First-principles data

Crystal; Space group; System; observed; Method; Cell volume per atom [Å³/atom]
ZrSiH₃; Cmcm; -; -; DFT (PBE); 9.8
21R-silicon carbide; -; -; SiC (P3m1): volume = 10.35 Å³/atom (diffraction); PET-MAD-S 1.6+D3(BJ) (machine-learned potential); 10.2
PdPt₅Ge₃; Amm2; at a pressure of 8 GPa; -; DFT (PBE); 15.2
Pb₂HfTiO₆; Pmm2; under biaxial strain of +0.5% in the (100) plane; -; DFT (PBEsol); 13.4
SnSi₃Ge₄; R3m; -; -; DFT (LDA); 22.5
4H-gallium selenide; -; under biaxial strain of +4.5% in the (0001) plane; unstrained GaSe (P63mc): volume = 24.41 Å³/atom (diffraction); MACE-MPA-0+D3(BJ) (machine-learned potential); 26.3
LuCu₂Si₂; I4/mmm; -; -; DFT (PBEsol); 14.8
Pb₄FeRuTa₂O₁₂; I4/mmm; -; -; DFT (r2SCAN); 12.9
W3ReS2Se6; P3m1; -; -; rev-vdW-DF2; 20.0
Y₆ScInN₈; C2/m; uniaxial [100] strain of +1.5%; -; DFT (PBEsol); 13.8
RuW₂NbO₈; Cmmm; -; -; PET-OMAD-S (machine-learned potential); 11.0
antiperovskite Fe₃GaC; -; ferromagnetic (111) sheets with alternating magnetization; -; DFT (PBE); 11.0
Ge2Ga2Te5; P-3m1; +2% biaxial strain in the (0001) plane; -; r2SCAN+rVV10; 27.5
La₃Hg; I4/mmm; -; -; LAK; 34.6
B2 LuAu; Pm-3m; -; volume = 21.35 Å³/atom (diffraction); AM05; 21.0
PtInAl; F4̄3m; -; -; DFT (LDA); 19.2